Simulation summary

DFT (PBEsol) run on Ti2Mo2C3N (R-3m) (remark: without LO-TO splitting) finished: highest phonon wavenumber at q = 0 (without LO–TO splitting) = 705 1/cm
DFT (r2SCAN) run on VFeGaC (P-3m1) (remark: without LO-TO splitting) finished: highest phonon wavenumber at q = 0 (without LO–TO splitting) = 711 1/cm
PET-OMat-S (machine-learned potential) run on intermetallic MnPdPtNi (Pmmm, No. 47) (remark: without LO-TO splitting) finished: highest phonon wavenumber at q = 0 (without LO–TO splitting) = 233 1/cm
AM05 run on B1 lead sulfide, +1% biaxial strain in the (110) plane (remark: without LO-TO splitting) finished: highest phonon wavenumber at q = 0 (without LO–TO splitting) = 63 1/cm; vs measured: unstrained PbS (Fm-3m): highest zone-centre phonon = 65.04 cm⁻¹ (300 K, zone-centre TO phonon)
MACE-MPA-0 (machine-learned potential) run on hafnium zirconium nickel arsenide (Hf₂ZrNi₄As₄) (I4̄2m, No. 121) (remark: without LO-TO splitting) finished: highest phonon wavenumber at q = 0 (without LO–TO splitting) = 266 1/cm
SevenNet-l3i5 (machine-learned potential) run on Cu₂HgSiTe₄ (Pmn2₁, No. 31) (remark: without LO-TO splitting) finished: highest phonon wavenumber at q = 0 (without LO–TO splitting) = 323 1/cm
MACE-MPA-0 (machine-learned potential) run on intermetallic Ti₅Ga (Cmmm, No. 65) (remark: without LO-TO splitting) finished: highest phonon wavenumber at q = 0 (without LO–TO splitting) = 198 1/cm
SevenNet-0 (machine-learned potential) run on Sn₃Zn₃Se₄Te₂ (P3m1, No. 156) (remark: without LO-TO splitting) finished: highest phonon wavenumber at q = 0 (without LO–TO splitting) = 190 1/cm
HSE06+D3(BJ) run on C₂₃H₁₁F₅O₂S₂ (P1̄, No. 2), at 1 GPa (remark: without LO-TO splitting) finished: highest phonon wavenumber at q = 0 (without LO–TO splitting) = 3303 1/cm
DFT-LDA run on intermetallic Fe₂Mn (P3̄m1, No. 164) (remark: without LO-TO splitting) finished: highest phonon wavenumber at q = 0 (without LO–TO splitting) = 294 1/cm
SevenNet-0 (machine-learned potential) run on NaPtTl2F6 (I4/mmm) (remark: doubtful; without LO-TO splitting) finished: highest phonon wavenumber at q = 0 (without LO–TO splitting) = 444 1/cm
r2SCAN+D3(BJ) run on Rb₆H₄ClF (C2/m, No. 12) (remark: without LO-TO splitting) finished: highest phonon wavenumber at q = 0 (without LO–TO splitting) = 750 1/cm
PET-OMat-S+D3(BJ) (machine-learned potential) run on silver sodium vanadium selenide (AgNa₂VSe₄) (I4̄2m, No. 121) (remark: without LO-TO splitting) finished: highest phonon wavenumber at q = 0 (without LO–TO splitting) = 342 1/cm
hybrid DFT (HSE06) run on copper selenide (Cu₃Se₂) (R32, No. 155) (remark: without LO-TO splitting) finished: highest phonon wavenumber at q = 0 (without LO–TO splitting) = 204 1/cm
DFT (PBEsol) run on Hf4Fe3Pt (P4/mmm) (remark: without LO-TO splitting) finished: highest phonon wavenumber at q = 0 (without LO–TO splitting) = 235 1/cm
PET-OMat-S (machine-learned potential) run on intermetallic YCoAl₄ (Cmcm, No. 63) (remark: without LO-TO splitting) finished: highest phonon wavenumber at q = 0 (without LO–TO splitting) = 409 1/cm